Crystal  Space group  experimental value  Theory  Result
CaLaPdAu  Amm2  -  r²SCAN  imaginary part of the interband dielectric function at 0.5 eV 52; imaginary part of the interband dielectric function at 0.75 eV 44; imaginary part of the interband dielectric function at 1 eV 32; imaginary part of the interband dielectric function at 1.25 eV 17; imaginary part of the interband dielectric function at 1.5 eV 11; imaginary part of the interband dielectric function at 2 eV 11
C22H32Na2O16  P-1  -  r2SCAN+rVV10  K0 22 GPa
TmCrO3  Pnma  -  r2SCAN+U  electron effective mass me* along the a direction 1.3 m₀; me*[001] 1.4 m₀; electron effective mass along [010] 1.5 m₀
Bi3TeO7  C2221  -  r²SCAN  5p orbital population per Te atom (occupied states) 1.4; centre of gravity of the occupied Te 5p states with respect to the Fermi energy -7.07 eV; 2p orbital population per O atom (occupied states) 4.9; centre of gravity of the occupied O 2p states with respect to the Fermi energy -4.19 eV
MgPdZn2Ga  Cmcm  -  r²SCAN  imaginary part of the interband dielectric function at 3 eV 11; imaginary part of the interband dielectric function at 5 eV 4.9
NaAg5Cl12  P-1  -  r2SCAN+rVV10  mean Bader basin volume V_Bader of Na 9.0 Å^3; mean Bader basin volume V_Bader of Ag 16.9 Å^3; mean Bader basin volume V_Bader of Cl 28.4 Å^3
YNi2In3  P6/mmm  -  r²SCAN  ΔHf -0.29 eV atom⁻¹
PdCuZnGa  F-43m  -  r²SCAN  D(EF) 0.27 per eV per atom
BaCu2In  R-3m  -  r²SCAN  average Ba Bader charge 1.20 e; average Cu Bader charge -0.45 e; average In Bader charge -0.31 e
Bi2O3  Pbcn  Bi2O3 (alpha, monoclinic, P21/c): bulk modulus 85.4 GPa (powder, 300 K, high-pressure synchrotron XRD); Bi2O3 (α (bismite), P21/c): density 9.371 g/cm³ (X-ray); Bi2O3 (β (tetragonal)): Young's modulus 90 GPa (490 nm film on fused quartz, (021) oriented, nanoindentation)  r²SCAN  shear elastic modulus 23.2 GPa; modulus of elasticity 55.9 GPa; Poisson ratio 0.21; mass per unit volume 8.78 g/cm^3; modulus of hydrostatic compression 23.6 GPa; universal anisotropy 2.8
Y5ZrP6  C2/m  -  r²SCAN  Re(ε) at 633 nm 10; absorptive part ε2 of the complex permittivity for 633 nm light 10
Sr2InSi2  Cmmm  -  r²SCAN  lightness (L*) 68; a* coordinate in CIELAB color space 8; CIE 1976 b* coordinate -5; CIELAB chroma C* 9
Sr2InSn3  Cm  -  r²SCAN  dNN(In–Sn) 2.98 Å; shortest Sn–Sn distance 3.04 Å; dNN(Sr–Sn) 3.45 Å
Rb3KCu2F9  P-3m1  -  r²SCAN  dNN(Cu–F) 1.90 Å; dNN(K–F) 2.47 Å; dNN(Rb–F) 2.90 Å
Rb3Ba2NpSe6  C2/m  -  r2SCAN+rVV10  calculated bandgap energy 0.73 eV
CdNi2TeO6  R3  -  r2SCAN+U shifted to the HSE06 gap  threshold energy for direct absorption of 1 per micrometer 3.58 eV; calculated energy difference ΔE (absorption onset minus band gap) 0.68 eV; threshold energy for direct absorption of 10 per micrometer 4.42 eV; α_direct at λ = 589 nm 0.00 per μm; ideal solar conversion efficiency of a 0.5 micron thick PV cell without phonon-assisted absorption 1.7 %